rhombohedral TaVC2 (R-3m, rhombohedral) was studied in PET-OMat-S (machine-learned potential), where its volume equals 10.2 Å³ per atom.
β-tin Si (ε_[110] = +1.5%, uniaxial) was studied in PBEsol, where its volume equals 15.1 Å³ per atom. When unstrained Si (Fd-3m) is measured, the volume is 20.02 Å³/atom (298 K, diffraction).
rhombohedral Al2NP (R3m, rhombohedral) was studied in r2SCAN, where its volume equals 15.0 Å³ per atom.
HfCd2 (P63/mmc) (-2% biaxial strain in the (0001) plane) was studied in PBEsol, where its volume equals 19.6 Å³ per atom.
Within PET-OMat-S (machine-learned potential), cubic CoAl2O4 (Fd-3m, cubic) is found to have a volume of 9.8 Å³ per atom.
tetragonal Pb2TiRuO6 (I4/m, tetragonal) (ε_[001] = -0.8%, uniaxial) was studied in SevenNet-0 (machine-learned potential), where its volume equals 12.5 Å³ per atom.
GaAl3As3Bi (R3m) was studied in PET-MAD-S 1.6+D3(BJ) (machine-learned potential), where its volume equals 24.6 Å³ per atom.
Ge3Sn3N8 (P-6) was studied in PET-OMAD-S+D3(BJ) (machine-learned potential), where its volume equals 13.7 Å³ per atom.
tetragonal ordered Ba0.5Sr0.5TiO3 (P4mm, tetragonal) was studied in PBEsol, where its volume equals 12.3 Å³ per atom.
L12 ScIr3 (Pm-3m) was studied in r2SCAN, where its volume equals 15.1 Å³ per atom.
Within PBE+D3(BJ), SnO (Pmn21) (-1% uniaxial strain along [001]) is found to have a volume of 18.4 Å³ per atom. When unstrained SnO (P4/nmm) is measured, the volume is 18.13 Å³/atom (296 K, diffraction).
Within PBEsol, tetragonal CaHfAg2Sn4 (P4/mmm, tetragonal) (ε_[110] = -1.5%, uniaxial) is found to have a volume of 21.8 Å³ per atom.